Computed values

crystal	symmetry	case	functional	remark	result	observed
t-Se	-	uniaxial [11-20] strain of -1%	GLLB-SC	doubtful	direction-averaged hole mass m_h (harmonic mean) 0.404 m₀	unstrained Se (trigonal, P3121): hole mass = 1.4 m_e (density-of-states)
TiSiO4	F-43m	-	HSE	-	calculated lowest direct band-gap energy E_dir 6.011 eV	-
ordered FeS0.5Se0.5	P-6m2, #187	-	r2SCAN+rVV10	-	calculated E_g 0.00 eV	-
Rh2NiCu	Cm, #8	-	LDA	-	formation energy from the elements 0.08 eV per atom	-
orthorhombic BaPbO3	-	uniaxial [100] strain of -0.5%	LDA	-	V/N 15.4 Å³/atom	unstrained BaPbO3 (Imma): volume = 15.44 Å³/atom (diffraction)
Cu2FeGeS4	Fmm2, #42	under +4.5% shear between [010] and [001]	GGA-PBE	-	maximum atom-resolved spin moment 3.091 μB; energy relative to the unstrained structure 4.962 meV/atom; τ_shear 1.868 GPa	Cu2FeGeS4 (I-42m): ordered moment = 3.5 μB (for Fe, give or take 0.3, at 4.2 K, by neutron diffraction, on a powder)
cubic perovskite LaAlO3	-	+0.5% biaxial strain parallel to (001)	LAK	-	V/N 11.1 Å³/atom	unstrained LaAlO3 (Pm-3m): volume = 11.08 Å³/atom (diffraction)
In2GaAs2Sb	P3m1, #156	at the lattice parameters of In2GaP2Sb	GGA-PBEsol	-	⟨d_NN⟩ 2.525 Å; average nearest-neighbor distance at the 4-coordinate As site 2.527 Å	-
K6Si2O7	P21/c, #14	uniaxial [010] strain of +2.4%	r²SCAN	-	unit-cell parameter a 6.398 Å; b 9.083 Å; lattice parameter c 10.77 Å; theoretical density 2.613 g/cc; ⟨d_NN⟩ 2.058 Å; distance from silicon to the closest atom in its first coordination shell 1.625 Å	-
SrSc2NbO6	R32	at 1.5 GPa	BLYP	-	density of states at the Fermi level 0.569 states/eV per atom	-
In6WO12	R-3, #148	uniaxial [11-20] strain of +1%	GGA-PBEsol	-	calculated lowest direct band-gap energy E_dir 2.144 eV	-
B5P2As2Sb	I-4m2, #119	-	GGA-PBE	-	calculated E_g 0.36 eV	-